With DFT (r2SCAN), we obtain for GePb (I-4m2) a V/N of 25.6 Å3/atom. Calculations on cubic perovskite Cl3PbRb (Pm-3m) with PET-OMat-S (machine-learned potential) yield a V/N of 37.2 Å3/atom. Calculations on dhcp Pd (P63/mmc) (input structure in space group P63/mmc) with DFT (PBE) yield a V/N of 15.3 Å3/atom. Experimentally, Pd (Fm-3m) has a volume of 14.71 Å³/atom (diffraction). With DFT (PBE), we obtain for Pb2SSe (R-3m) a V/N of 28.4 Å3/atom. Calculations on WMoS2Te2 (P3m1) with PBE+D3(BJ) yield a V/N of 20.3 Å3/atom. With PET-OMAD-S (machine-learned potential), we obtain for N3Ta2V (P-6) (uniaxially strained by +0.8% along [1-100]) a V/N of 10.6 Å3/atom. With r²SCAN+D3(BJ)-ATM, we obtain for Li4AsH (I41/a) a V/N of 14.7 Å3/atom. With PET-OMAD-S (machine-learned potential), we obtain for C2SiW (P3m1) (pressure: 8 GPa) a V/N of 11.1 Å3/atom. With DFT (PBEsol), we obtain for Al3C5Hf3 (P63/mmc) ((0001) in-plane biaxial strain of -1%) a V/N of 11.6 Å3/atom. Calculations on CaHf2O6Pb (Amm2) (pressure: 10 GPa) with MACE-MPA-0 (machine-learned potential) yield a V/N of 13.0 Å3/atom. With DFT (PBE), we obtain for K2NbO6Ta (P4mm) (uniaxially strained by +0.75% along [100]) a V/N of 13.3 Å3/atom. With DFT (LDA), we obtain for Ga2AlP3 (P3m1) a V/N of 19.8 Å3/atom. Calculations on Ti4CN2 (I4/mmm) with PET-MAD-S 1.6 (machine-learned potential) yield a V/N of 11.0 Å3/atom. Calculations on Al3BiO6 (Cm) with DFT (PBEsol) yield a V/N of 11.4 Å3/atom. With DFT (LDA), we obtain for RhRu2 (C2/c) a V/N of 13.1 Å3/atom. With PBE+D3, we obtain for AsBi4ITe4 (C2/m) ((100) in-plane biaxial strain of +3%) a V/N of 34.9 Å3/atom. Calculations on MoSi4W (I41/amd) with MACE-MPA-0 (machine-learned potential) yield a V/N of 13.5 Å3/atom. With DFT (PBE), we obtain for Ga3NPSb (P3m1) a V/N of 20.9 Å3/atom. Calculations on B2 AuZn (Pm-3m) with DFT (PBEsol) yield a V/N of 15.3 Å3/atom. Experimentally, it has a volume of 15.48 Å³/atom (diffraction). With MACE-MPA-0 (machine-learned potential), we obtain for AlCrO3 (R3c) a V/N of 9.5 Å3/atom. Calculations on CNTaZr (R3m) ((0001) in-plane biaxial strain of +1.5%) with DFT (PBE) yield a V/N of 12.0 Å3/atom. With DFT (PBEsol), we obtain for O4SiSn (P2) a V/N of 14.0 Å3/atom. With DFT (LDA), we obtain for β-Zn2V2O7 (C2/m) a V/N of 11.6 Å3/atom. Measurements on Zn2V2O7 (C2/m) find a volume of 12.71 Å³/atom (diffraction). Calculations on C3GeSi3Sn (Pm) (uniaxially strained by +0.75% along [001]) with PET-OMat-S (machine-learned potential) yield a V/N of 14.3 Å3/atom.